Crystal  Symmetry  Case  measured  Theory  Remark  ΔHf [eV per atom]
MnZrO3  No. 161  -  -  r²SCAN  not the ground state; doubtful: it includes the strain energy of another functional's geometry  -3.0
Cs2Ge2Cl3Br3  No. 8  -  -  LDA  -  -1.5
InBGaAl2As5  R3m  -  -  GGA-PBEsol  -  -0.1
Hg4Cr2As3I3  No. 6  ferromagnetic configuration  -  GGA-PBE  doubtful: it includes the strain energy of another functional's geometry  0.0
GaAl2AsSb2  No. 156  -  -  GGA-PBE  -  -0.2
ZnSn3O4  No. 99  -  -  LDA  doubtful: it includes the strain energy of another functional's geometry  -1.4
Y3InN4  No. 221  -  -  PBE+rVV10L  -  -1.3
Nb6AlBi  No. 200  -  -  GGA-PBEsol  -  -0.1
MgCoO2  No. 166  -  -  LDA  doubtful: it includes the strain energy of another functional's geometry  -1.9
SrInGa  Pnma  -  -  GGA-PBEsol  -  -0.5
SrTiO3 (strontium titanium trioxide)  No. 38  -  SrTiO3 (Pm-3m): formation enthalpy = -1671 kJ/mol (298 K, Kubaschewski's thermochemical tables)  GGA-PBE  -  -3.1
MoWO5  No. 51  -  -  GGA-PBE  -  -2.0
Ga2O3  Ia-3  -  Ga2O3 (monoclinic, C2/m): formation enthalpy = -1089.1 kJ/mol (298 K)  GGA-PBEsol  -  -1.9
LiAgSbNbO6  No. 146  -  -  SevenNet-l3i5+D3(BJ) (machine-learned potential)  -  -1.7
La2Mg3Cd5  No. 38  -  -  PET-OMat-S (machine-learned potential)  -  -0.2
CrMoN2  No. 164  P-3m1-type order, 62% pairs of dissimilar atoms  -  GGA-PBE  doubtful: it includes the strain energy of another functional's geometry  -0.6